Computed values

| crystal | space group | system | method | remark | result | expt. |
|---|---|---|---|---|---|---|
| gamma-nickel | - | - | DFT-PBEsol | - | elastic-constant Debye temperature TD 524.7 K | Debye temperature = 440 K (calorimetric) |
| cubic double perovskite Ba2BiTaO6 | - | - | DFT-PBE | - | cell volume per atom 16.4 Å³ per atom | - |
| YSc2InN4 | P2/m | - | WC | - | me* 0.27 m_0 | - |
| LuInGa2O6 | P-3m1 | under biaxial strain of -1% in the (0001) plane | PET-OMat-S (machine-learned potential) | - | energy relative to the unstrained structure 1.897 meV per atom; mean in-plane stress (negative in compression) -2.566 GPa | - |
| BiSbSeTe2 | - | two-dimensional structure | DFT (LDA) | - | me* 0.09 m_0 | - |
| BaFI | F-43m | at a pressure of 4 GPa | DFT (LDA) | without LO-TO splitting | highest Γ-point phonon frequency 158 1/cm | - |
| HfTa2TiSi4 | Pmmm | at a pressure of 15 GPa | DFT-PBEsol | - | longest Ta bond length in the first coordination shell 2.920 Å; volumetric strain -7.680 % | - |
| Mn2FeCo | Pmmm | under biaxial strain of +1% in the (001) plane | SevenNet-l3i5 (machine-learned potential) | doubtful: it relaxed to a cell whose proportions differ from the given one's by over 8% | energy relative to the unstrained structure 3.804 meV per atom; mean in-plane stress (negative in compression) 5.456 GPa | - |
| baddeleyite-type hafnia | - | - | DFT-PBEsol | - | lattice parameter a 5.086 Å; cell length b 5.167 Å; cell length c 5.254 Å; density 10.27 g/cc; average nearest-neighbor distance 2.069 Å; lattice parameter β (conventional cell) 99.63 degrees | a = 5.116, b = 5.172, c = 5.295 Å (on the paper's own axes), density = 10.108 g/cm³ (monoclinic, baddeleyite type, 298 K, X-ray density) |
| HgZnS2 | P2 | +1.2% strain applied along the [001] axis | DFT-PBEsol | - | longest S bond length in the first coordination shell 2.612 Å; ⟨ε⊥⟩ -0.461 % | - |
| wurtzite ZnO | P63mc | - | PBE+D3(BJ) | - | calculated electronic band gap 0.72 eV | band gap = 3.4 eV (0 K) |
| ScGa3Al2N6 | P3m1 | - | PET-MAD-S 1.6 (machine-learned potential) | - | bulk modulus B 185 GPa | - |
| AlBN2 | P3m1 | - | SCAN | - | cell volume per atom 8.2 Å³ per atom | - |
| ZrTiGeSi3 | C2 | under biaxial strain of -2% in the (001) plane | DFT-PBEsol | - | near-Fermi-level density of states (DOS, window half-width ≈ 0.2 eV) 0.356 states/eV per atom | - |
| HfZrS4 | - | two-dimensional structure, +3% in-plane biaxial strain | DFT (r2SCAN) | - | IP 6.94 eV | - |
| ScPb2NbO6 | Pmm2 | +1.6% uniaxial strain along [010], other dimensions held | DFT (r2SCAN) | doubtful | me* 1.05 m_0 | - |
| NbSiC2 | P-4m2 | - | SevenNet-l3i5 (machine-learned potential) | without LO-TO splitting | highest Γ-point phonon frequency 743 1/cm | - |
| Co2PtNi | R3m | - | MACE-MPA-0 (machine-learned potential) | - | shear modulus (VRH average) 97.83 GPa; Hill-averaged Young's modulus 253.9 GPa; elastic stiffness coefficient c11 377.4 GPa; elastic stiffness coefficient c12 153.6 GPa; elastic stiffness coefficient c13 119.5 GPa; elastic stiffness coefficient c33 346.3 GPa | - |
| Rb4SnO4 | P-1 | uniaxial [100] strain of +3%, laterally clamped | PBEsol0 | - | calculated smallest direct gap 4.290 eV | - |
| silicon carbide | P63/mmc | - | DFT-PBEsol | - | near-Fermi-level density of states (DOS, window half-width ≈ 0.2 eV) 0.121 states/eV per atom | - |
| Ga3Al2N5 | I-4m2 | +1.5% strain applied along the [001] axis | DFT-PBE | - | cell volume per atom 11.4 Å³ per atom | - |
| MgTiO3 | Pm-3m | - | DFT-PBEsol | doubtful | orientationally averaged effective hole mass (harmonic average) 1.399 m_0 | - |
| ScCN | C2/m | - | DFT (r2SCAN) | - | cell volume per atom 11.7 Å³ per atom | - |
| BaTa2V2O11 | R-3m | - | PBE+U | - | maximum local spin moment 0.000 Bohr magnetons | - |
| MoCoSi | Amm2 | - | DFT-PBEsol | - | lattice parameter a 7.375 Å; cell length b 4.790 Å; cell length c 8.136 Å; density 8.457 g/cc; average nearest-neighbor distance 2.397 Å; minimum first-shell distance around Mo 2.653 Å | - |
| antiperovskite Ca3SnO | Pm-3m | +0.75% strain applied along the [001] axis | DFT-PBE | - | energy relative to the unstrained structure 0.268 meV per atom; uniaxial tensile stress (negative in compression) 0.633 GPa | - |
| MgZnO2 | R-3m | - | DFT (r2SCAN) | - | lattice parameter a 2.997 Å; cell length c 29.33 Å; density 5.313 g/cc; average nearest-neighbor distance 2.111 Å | - |
| hexagonal-diamond germanium | P63/mmc | - | DFT (r2SCAN) | - | bulk modulus B 72 GPa | Ge (Fd-3m): bulk modulus = 75.2 GPa (single crystal, 298 K, from single-crystal stiffnesses) |
| TaSn2S3Se3 | P3m1 | at 1.5 GPa | PBE+D3(BJ) | - | volumetric strain -3.753 % | - |
| C3Si2 | R3m | under biaxial strain of +0.5% in the (0001) plane | DFT (r2SCAN) | - | calculated smallest direct gap 1.687 eV | - |
| MgZnTe2 | R-3m | - | DFT-PBE | - | near-Fermi-level density of states (DOS, window half-width ≈ 0.2 eV) 0.282 states/eV per atom; Fermi-surface average of vF 4.270 10⁵ m/s | - |
| InBAsSb | Pmm2 | at a pressure of 3 GPa | DFT (r2SCAN) | - | cell volume per atom 21.8 Å³ per atom | - |